Simulation summary

[MACE-MPA-0+D3(BJ) (machine-learned potential)] cuprite (Cu2O), under uniaxial strain of +0.75% in the [001] direction (remark: without LO-TO splitting): highest zone-center phonon = 634 cm-1 [measured: unstrained Cu2O (Pn-3m): highest zone-centre phonon = 79 meV, or 637 cm⁻¹ (Γ4- (Γ15-) mode)]
[LDA] Mg5ZnO6 (C2/m), under uniaxial strain of -1.2% in the [100] direction: hole mass (harmonic mean over directions) = 1.681 m_e, energy relative to the unstrained cell = 1.160 meV/atom, uniaxial stress, positive in tension = -3.416 GPa
[PBEsol] Ga3As2Sb (I-4m2) (remark: doubtful: the k-mesh, or the interpolation on it, may be too coarse): shear modulus (Hill average) = 35.16 GPa, Young's modulus (Hill average) = 87.97 GPa, elastic constant C11 = 111.7 GPa, elastic constant C12 = 25.35 GPa, elastic constant C13 = 41.01 GPa, elastic constant C33 = 92.28 GPa
[SCAN] A-Gd2O3: largest spin moment on one atom = 6.835 μB
[GLLB-SC] NaInO2 (R-3m): electron effective mass = 0.37 m_e
[PET-OMAD-S (machine-learned potential)] Ti2HfMoSi4 (Pmm2) (remark: doubtful: it relaxed to a cell whose proportions differ from the given one's by over 8%): volume = 15.2 Å³/atom
[r2SCAN+D3(BJ)] SnReS4 (P-6m2): density of states within about 0.2 eV of the Fermi level = 0.329 states/eV per atom
[PBE] Cd5S4Se (R3m), at 4 GPa: calculated band gap = 0.80 eV
[PET-OMat-S (machine-learned potential)] HfZr2TiO8 (C222), -1.6% uniaxial strain along [001]: volume = 13.7 Å³/atom
[revTPSS] HFeO2 (P-1), at 4 GPa: largest spin moment on one atom = 3.785 μB [measured: HFeO2 (Pnma): ordered moment = 4.45 μB (for Fe, at 15 K, by neutron diffraction, on a powder)]
[LDA] W3MoSe6Te2 (P3m1), under biaxial strain of +1.5% in the (0001) plane: volume = 21.1 Å³/atom
[revTPSS] Ge3SiO8 (Immm) (remark: doubtful: it includes the strain energy of another functional's geometry): energy relative to the Cmmm order = 5.498 meV/atom